iridium, (001) face, 9.7 Å film
functional: MEAM (force field)
surface energy σ: 2.91 J/m2

TaN [P63/mmc], (10-10) surface, 7.6 Å film
functional: r2SCAN meta-GGA
WF: 4.41 eV
experiment: TaN (phase not stated): work function = 4.3 eV (film, approximate, gate metal)

TaNiAl2 [I-4m2], (100) surface, 5.6 Å film
functional: DFT (PBE)
near-Fermi-level density of states (DOS, window half-width ≈ 0.2 eV): 0.705 states/eV per atom

silica [Cc, no. 9], (010) face, 13.1 Å film
functional: LAK
EA: 4.38 eV
experiment: SiO2 (phase not stated): electron affinity = 0.9 eV

tellurium-I, (10-11) face, 14.8 Å film
functional: DFT (PBEsol)
film thickness (nucleus to nucleus): 15.30 Å

L12 Cu3Pt
functional: DFT (PBE)
near-Fermi-level density of states (DOS, window half-width ≈ 0.4 eV): 0.425 states/eV per atom

GeSiCSn [P3m1, no. 156]
functional: r2SCAN+rVV10
near-Fermi-level density of states (DOS, window half-width ≈ 0.4 eV): 0.063 states/eV per atom

ordered In0.5Ga0.5S0.25Te0.75 [P3m1, no. 156], zinc incorporated on the indium sublattice (next to 1 In and 3 Te), 1 in 8
functional: HSE06 hybrid DFT
calculated width of the largest electronic gap close to E_F: 1.020 eV
calculated E_LUMO − E_HOMO: 0.000 eV

AlB2P2As [P3m1, no. 156], (11-20) face, 5.0 Å film
functional: r2SCAN meta-GGA
calculated energy gap: 0.00 eV

AlGaNP [P3m1, no. 156], neutral phosphorus vacancy (next to 1 Al and 3 Ga), under -1% of biaxial strain in the (0001) plane (on the ordered crystal's own axes), 32-atom cell
functional: PBE0
remark: doubtful
net μ_spin per cell: 0.500 μ_B
highest spin moment of any atom: 0.065 μ_B

silicon diphosphide [Pbam, no. 55]
functional: HSE06 hybrid DFT
calculated width of the largest electronic gap close to E_F: 1.278 eV
calculated E_LUMO − E_HOMO: 1.278 eV
experiment: optical gap = 1.89 eV (300 K, optical absorption)

ordered Sn0.5Ge1.5SiN4 [Pm, no. 6], neutral germanium vacancy (site 1 of 3), 28-atom cell
functional: PBE+D3(BJ)
net μ_spin per cell: 4.001 μ_B
highest spin moment of any atom: 0.680 μ_B

anti-NiAs-type niobium nitride, carbon incorporated on the nitrogen sublattice, 1 in 18
functional: SevenNet-l3i5 (machine-learned potential)
substitution energy: 1.02 eV

barium chloride, (110) slab, about 10 Å thick, with Pb for the outermost Ba
functional: PBEsol+D3(BJ)
EA: 3.36 eV

beta-iron monoboride [Pnma, no. 62], (010) face, 7.4 Å film
functional: DFT (PBEsol)
near-Fermi-level density of states (DOS, window half-width ≈ 0.2 eV): 0.906 states/eV per atom
spin polarization around the Fermi energy: -60.07 %
highest spin moment of any atom: 1.640 μ_B

Na3AsS2Se2 [P21, no. 4]
functional: DFT (PBEsol)
cell volume per atom: 22.8 Å^3/atom

ordered Si0.5Ge0.375Sn0.125 [P3m1, no. 156]
functional: WC
near-Fermi-level density of states (DOS, window half-width ≈ 0.4 eV): 0.114 states/eV per atom

PdPtTe4 [P21/c, no. 14], (001) face, 6.6 Å film
functional: DFT (PBEsol)
calculated minimum direct band gap: 0.392 eV

RbMo3Te3 [P63/m], (0001) surface, 6.9 Å film
functional: DFT (PBE)
WF: 4.02 eV

Sn3SSe5 [P3m1], Cl substituting for S, 1 in 4
functional: PET-OMat-S+D3(BJ) (machine-learned potential)
substitution energy: -0.72 eV

IrO2 [P42/mnm], (110) surface, 6.3 Å film
functional: DFT (PBE)
surface energy σ: 1.57 J/m2

titanium nitride [P63/mmc, no. 194], neutral nitrogen vacancy, 48-atom cell, N-rich
functional: PET-OMat-S (machine-learned potential)
formation energy E_f: 2.82 eV

SnSi3 [Fmm2], (010) surface, 14.4 Å film, hydrogen-capped
functional: DFT (PBEsol)
EA: 3.94 eV

Sb2Te3, sheet
functional: DFT-LDA
ΔE_f: 0.01 eV/atom

ordered Cd0.2Zn0.8S [R3m, no. 160], (11-20) face, 5.8 Å film
functional: DFT (PBEsol)
EA: 3.75 eV

L12 Ir3V, (111) face, 6.6 Å film
functional: DFT (PBE)
remark: doubtful: it includes the strain energy of another functional's geometry
surface energy σ: 2.81 J/m2

Bi2Se2S [Pnma, no. 62]
functional: DFT (PBEsol)
cell volume per atom: 26.7 Å^3/atom

SnGeO4 [P-3m1], neutral H interstitial, 24-atom cell
functional: rVV10
largest displacement magnitude among host-lattice atoms: 0.352 Å

hcp copper [P63/mmc, no. 194], (10-11) face, 3.9 Å film
functional: DFT (PBE)
WF: 4.70 eV
experiment: Cu (Fm-3m): work function = 4.5 eV (approximate value)

nisbite (nickel diantimonide), (010) face, 12.6 Å film
functional: DFT (PBEsol)
mean distance to the closest neighbouring atom: 2.489 Å
film thickness (nucleus to nucleus): 11.24 Å
minimum interatomic distance: 2.447 Å

niobium monocarbide [F-43m, no. 216]
functional: DFT (PBEsol)
near-Fermi-level density of states (DOS, window half-width ≈ 0.2 eV): 0.494 states/eV per atom
⟨v_F⟩: 5.388 10⁵ m/s

Ti2PbSrO6 [P4mm, no. 99], chlorine incorporated on the oxygen sublattice (4-fold site), 8.33% Cl
functional: DFT (PBEsol)
cell parameter a: 5.509 Å
c: 4.402 Å
mean dopant–nearest-neighbour distance: 2.375 Å
change in cell volume per atom: 10.19 %